Calculated properties

When rock-salt SnS (Fm-3m, no. 225) is calculated with DFT-LDA, the shear modulus (VRH average) is 35.57 GPa, the Young's modulus (Voigt–Reuss–Hill average) is 90.19 GPa, the elastic stiffness c11 is 165.3 GPa, the elastic stiffness c12 is 14.37 GPa, the elastic stiffness c44 is 20.34 GPa and the Poisson's ratio (Voigt–Reuss–Hill average) is 0.268. Experiment gives SnS (Pnma) a shear modulus of 23.11 GPa (polycrystal, 97% dense, ultrasonic speeds), a Young's modulus of 39.6 GPa (ultrasonic pulse echo) and a Poisson's ratio of 0.37 (ultrasonic pulse echo).
When tetragonal TaLuO4 (I-4m2, no. 119) is calculated with GGA-PBE, the hole conductivity effective mass (directional harmonic mean) is 2.563 m_e.
When hexagonal PbNbS2 (P63/mmc, no. 194) is calculated with GGA-PBE, the mean atomic volume is 22.6 Å³/atom.
When InGaO3 (Cm) (-2% uniaxial strain along [010]) is calculated with GGA-PBEsol, the cell parameter a is 12.28 Å, the lattice constant b is 3.113 Å, the lattice parameter c is 6.447 Å, the ρ is 6.521 g/cm³, the average nearest-neighbor distance ⟨dNN⟩ is 1.948 Å and the shortest Ga–X distance (X in the first shell) is 1.860 Å.